At the PET-OMat-S+D3(BJ) (machine-learned potential) level, 1T-HfS2 (+1.5% isotropic strain within the (0001) plane) (remark: without LO-TO splitting) shows a highest zone-center phonon frequency of 330 cm-1. In the lab, unstrained HfS2 (P-3m1) shows a highest zone-centre phonon of 336 cm⁻¹ (single crystal, Raman scattering). At the PET-OMAD-S (machine-learned potential) level, rhombohedral ZnAlAsSe (R3m) (-1.5% isotropic strain within the (0001) plane) shows a volume of 22 Å³/atom. At the B3LYP+SOC level, monoclinic ordered Ge0.625Si0.375 (Cm) (+1% isotropic strain within the (010) plane) (remark: doubtful: the k-points may have missed a band edge, or a crossing of bands) shows a calculated band gap of 1.3 eV. According to PBEsol+D3, trigonal LuAl2Si2 (P-3m1) (+1.6% isotropic strain within the (0001) plane) has a calculated band gap of 0.0 eV. At the HISS level, orthorhombic Pt2B (Pnnm) shows a density of states within about 0.2 eV of the Fermi level of 0.166 states/eV per atom. At the HSE06 level, tetragonal ordered Ir3Si0.5Ge0.5 (I-42m) (remark: without LO-TO splitting) shows a highest zone-center phonon frequency of 421 cm-1. At the PBEsol level, ScAgSeTe (R-3m) (at 0.5 GPa) (remark: doubtful) shows a static dielectric constant of 26. According to WC, trigonal MgPd3Ag2 (P-3m1) has a density of states within about 0.2 eV of the Fermi level of 0.211 states/eV per atom. At the PBEsol level, cubic Mg2Sc6C (Fm-3m) shows a bulk modulus of 63 GPa. According to SevenNet-l3i5 (machine-learned potential), orthorhombic ordered Zr0.5Ti0.5Si (Pmn21) (remark: without LO-TO splitting) has a highest zone-center phonon frequency of 412 cm-1. At the PET-MAD-S 1.6+D3(BJ) (machine-learned potential) level, Zn7S2Se3Te2 (R3m) shows a volume of 23 Å³/atom. According to PBEsol, monoclinic BaHBrCl (Pm) has a mean electronic relative permittivity of 3.325 and a long-wavelength refractive index (mean over directions) of 1.823. At the Stillinger-Weber (force field) level, rhombohedral Cd4Zn3Te7 (R3m) shows an elastic constant C44 of 16.80 GPa, a Poisson's ratio (Hill average) of 0.314, a longitudinal speed of sound in a polycrystal of 3.590 km/s, a transverse speed of sound in a polycrystal of 1.871 km/s and an elastic Debye temperature of 197.6 K. At the PBEsol level, orthorhombic Sr2Cu (Pnnm) (in the Sr2Au lattice) (remark: without LO-TO splitting) shows a highest zone-center phonon frequency of 131 cm-1. At the PBEsol level, cubic TiCo2Ga (Fm-3m) (+4.5% isotropic strain within the (001) plane) shows a density of states within about 0.2 eV of the Fermi level of 0.593 states/eV per atom, a mean Fermi velocity of 2.450 10⁵ m/s, a spin polarisation near the Fermi level of 18.46 %, a largest spin moment on one atom of 0.525 μB, an energy relative to the unstrained cell of 36.50 meV/atom and a mean in-plane stress, positive in tension of 11.13 GPa. At the MS-PBEl level, Ti2In (Cmcm) shows a volume of 18 Å³/atom. At the r2SCAN level, tetragonal In2GaP3 (I-4m2) shows a calculated band gap of 1.2 eV. At the WC level, Hf2GaC (R-3m) shows a density of states within about 0.2 eV of the Fermi level of 0.276 states/eV per atom and a mean Fermi velocity of 6.150 10⁵ m/s. At the PBEsol level, Ba4Nb2O9 (P63/m) shows a volume of 17 Å³/atom. At the PBEsol level, Au6Cu (P4/mmm) shows a lowest optical phonon at the zone centre (negative if imaginary) of 57.47 cm⁻¹, a resistivity from phonons at 300 K (in the basal plane) of 6.586 μΩ cm, a resistivity from phonons at 300 K (along c) of 6.061 μΩ cm, an electron-phonon coupling constant λ of 0.201 and an electrons' mean free path at 300 K of 23.67 nm. At the LDA level, bismuthinite (Bi2S3) shows a formation energy of -0.4 eV/atom. As measured, it has a formation enthalpy of -143.1 kJ/mol (bismuthinite). At the PBEsol level, hexagonal Ti6AgGa (P-6m2) shows a shear modulus (Hill average) of 43.99 GPa, a Young's modulus (Hill average) of 118.2 GPa, an elastic constant C11 of 185.1 GPa, an elastic constant C12 of 114.6 GPa, an elastic constant C13 of 79.27 GPa and an elastic constant C33 of 221.6 GPa. At the PBEsol level, trigonal GaPbO3 (P-31m) (remark: without LO-TO splitting) shows a highest zone-center phonon frequency of 632 cm-1. According to vdW-DF-C09, orthorhombic Cu2GeSSe2 (Cmc21) (+1.2% isotropic strain within the (010) plane) has a volume of 21 Å³/atom. According to SCAN+rVV10, ZrNbN2 (P-6) has a density of states within about 0.4 eV of the Fermi level of 0.401 states/eV per atom. At the PET-OMat-S (machine-learned potential) level, tetragonal Al2CTe (I-42d) shows a shear modulus (Hill average) of 53.46 GPa, a Young's modulus (Hill average) of 133.3 GPa, an elastic constant C11 of 144.4 GPa, an elastic constant C12 of 48.38 GPa, an elastic constant C13 of 69.92 GPa and an elastic constant C33 of 124.8 GPa. According to PBEsol, orthorhombic YRh2B2 (Fddd) has an elastic Debye temperature of 329.2 K. According to r2SCAN, monoclinic Ta3VC2 (Pm) has a mean distance from the V site to its 3 nearest neighbours of 2.075 Å. At the HSE06 level, cubic MnRu2Bi (Fm-3m) shows a bulk modulus of 186 GPa. At the LDA level, LiAgSc2Se3Te (P1) (remark: doubtful: it includes the strain energy of another functional's geometry) shows a formation energy of -1.0 eV/atom. According to r2SCAN, orthorhombic Ga5AlN6 (Cmmm) (+2% isotropic strain within the (001) plane) has a lowest optical phonon at the zone centre (negative if imaginary) of 128.9 cm⁻¹, a mean electronic relative permittivity of 6.973 and a long-wavelength refractive index (mean over directions) of 2.641. At the PBEsol level, monoclinic Zn3HgS3Se (Pm) shows a transverse speed of sound in a polycrystal of 2.181 km/s and an elastic Debye temperature of 262.4 K.